DFT results

compound & space group & system & experimental value & theory & remark & calculated smallest direct gap [eV] \\
\hline
zinc-blende AlP & F-43m & +2.25% shear strain between [110] and [001] & unstrained AlP (zincblende, F-43m): smallest direct gap 3.63 eV (4 K, optical) & r²SCAN & - & 3.800 \\
lead tin oxide (PbSnO$_{2}$) & P4/nmm, no. 129 & (001)-plane biaxial strain: -0.8% & - & HSE06@PBE & - & 2.615 \\
GaInSSe & P$\bar{6}$m2, no. 187 & ε = -3% along [0001], all other strain components zero & - & GW (G₀W₀@PBE) & - & 1.169 \\
gallium scandium oxide (GaScO$_{3}$) & P3m1, no. 156 & with the lattice vectors of AlScO$_{3}$ & - & HSE & - & 3.707 \\
Li2IrReO6 & R-3 & - & - & GGA-PBE & doubtful: the gap is so narrow that the bands may be crossed or inverted & 0.460 \\
ordered Si$_{2.5}$Ge$_{0.5}$N$_{4}$ & Cc, no. 9 & (001)-plane biaxial strain: -1% & - & HSE06@PBE & - & 6.076 \\
GeO$_{2}$ & C222$_{1}$, no. 20 & - & GeO2 (rutile, P42/mnm): band gap 4.68 eV (10 K, optical absorption) & HSE06@PBE & - & 5.142 \\
ordered Mg$_{0.5}$Zn$_{0.5}$Se & Cm, no. 8 & ε = +2.4% along [001], all other strain components zero & - & LDA & - & 1.521 \\
MgOSSr & R3m, no. 160 & at p = 4 GPa & - & HSE06@PBE & - & 3.443 \\
Ca$_{2}$FP & P$\bar{3}$m1, no. 164 & - & - & HSE06@PBE & - & 1.031 \\
Al$_{4}$As$_{2}$PSb & Pmm2, no. 25 & uniaxial strain ε = +2.4% along [100] & - & GGA-PBE & - & 0.947 \\
Cd$_{3}$S$_{2}$Se$_{2}$Zn & Pm, no. 6 & uniaxial strain ε = +0.75% along [010] & - & HSE06@PBE & - & 1.466 \\
lead titanium tin oxide (Pb$_{2}$TiSnO$_{6}$) & Pmm2, no. 25 & at p = 6 GPa & - & HSEsol & - & 3.623 \\
ordered Sc$_{0.5}$In$_{0.5}$N & R$\bar{3}$m, no. 166 & - & - & GGA-PBE & - & 2.297 \\
O$_{2}$Si & P6$_{2}$22, no. 180 & sheared by +1.5% between the [1$\bar{1}$00] and [11$\bar{2}$0] axes & unstrained O2Si (P42/mnm): optical gap 8.75 eV (single crystal, 290 K, optical absorption threshold) & HSE06@PBE & - & 7.680 \\
scandium yttrium gallium nitride (ScYGa$_{2}$N$_{4}$) & Pm, no. 6 & - & - & HSE & - & 3.082 \\
ZnLa4HgSe8 & I-4 & +2% biaxial strain in the (001) plane & - & r²SCAN0 & - & 3.167 \\
GaIn$_{3}$S$_{2}$Se$_{2}$ & P3m1, no. 156 & - & - & r²SCAN+D3(BJ) & - & 0.855 \\
Mg2ZrSnO6 & I4/m & - & - & PBE0@PBE & - & 4.522 \\
hexagonal BN & - & - & BN (hexagonal (layered), P63/mmc): smallest direct gap 6.42 eV (film, 300 K, photocurrent excitation spectroscopy) & PBE0 & - & 5.599 \\
half-Heusler ScNiBi & F-43m & - & - & HSE & - & 1.364 \\
GaB3N2As2 & Pmm2 & - & - & r²SCAN & - & 1.254 \\
AsLiN$_{4}$NaP & I$\bar{4}$, no. 82 & ε = +1.5% along [001], all other strain components zero & - & HSE06@PBE & - & 5.894 \\
ScTaO4 & P-4m2 & - & - & GGA-PBEsol & - & 2.950 \\
Sr2HfSnO6 & P4/mmm & - & - & PBE0@PBE & - & 5.544 \\
In2O2BrI & P4mm & - & - & B3LYP & - & 1.629 \\
Ca2Cl3Br & P-6m2 & - & - & GW (G₀W₀@PBE) & - & 6.671 \\
indium sulfide (InS) & C2/m, no. 12 & - & InS (Pnnm): smallest direct gap 2.44 eV (single crystal, 300 K, optical measurements) & HSE & - & 2.143 \\
lead bromide (PbBr$_{4}$) & P$\bar{4}$3m, no. 215 & with the lattice vectors of SnBr$_{4}$ & - & HSE06@PBE & - & 1.522 \\
cubic O$_{3}$SrTi & - & - & smallest direct gap 3.74 eV (photoelectrolysis quantum efficiency) & GW (G₀W₀@PBE) & - & 3.582 \\
C$_{3}$GeO$_{8}$ & C2, no. 5 & ε = +3% along [100], all other strain components zero & - & r²SCAN & - & 4.974 \\
corundum-type Mg$_{4}$O$_{9}$Ta$_{2}$ & P$\bar{3}$c1, no. 165 & (11$\bar{2}$0)-plane biaxial strain: -2.4% & - & HSE06@PBE & - & 5.964 \\